Calculated properties

PBEsol run on tetragonal WPdSi₂ (space group P4/mmm) finished: density of states N(E) averaged over approximately EF ± 0.2 eV = 0.516 states/eV per atom, mean magnitude of the group velocity on the Fermi surface = 4.124 10⁵ m/s, arithmetic mean of the Voigt and Reuss shear moduli = 38.49 GPa, E_Hill = 108.7 GPa, elastic modulus C11 = 258.9 GPa, elastic modulus C12 = 212.6 GPa
AM05 run on BaS2 (space group Immm) (remark: without LO-TO splitting) finished: ω_max(Γ) = 479 1/cm [expt.: BaS2 (C2/c): highest zone-centre phonon = 474 cm⁻¹ (nanostructure, Raman)]
LDA run on cubic AuRhCuZn (space group F-43m) finished: average volume per atom = 13.3 Å³ per atom
r2SCAN run on Pt3Ni2 (space group C2/m) finished: average of the 12 shortest interatomic distances from the Pt site = 2.688 Å
r²SCAN+D3(BJ) run on rhombohedral Ba₂CaV₂O₈ (space group R-3m) finished: average electron effective mass = 1.98 m0
MACE-MPA-0 (machine-learned potential) run on hexagonal Nb₄B₂SnTe (space group P-6m2), uniaxially strained by -1.2% along [11-20] finished: strain energy = 1.401 meV/atom, uniaxial stress σ (positive in tension) = -2.310 GPa
PBEsol run on triclinic K₄H₄Te₃S (space group P1) finished: average nearest-neighbor distance for sulfur atoms = 2.510 Å
r2SCAN run on orthorhombic ordered In₂S₂Te₀.₅Se₀.₅ (space group Imm2), [010]–[001] shear strain: +4.5% (remark: without LO-TO splitting) finished: ω_max(Γ) = 346 1/cm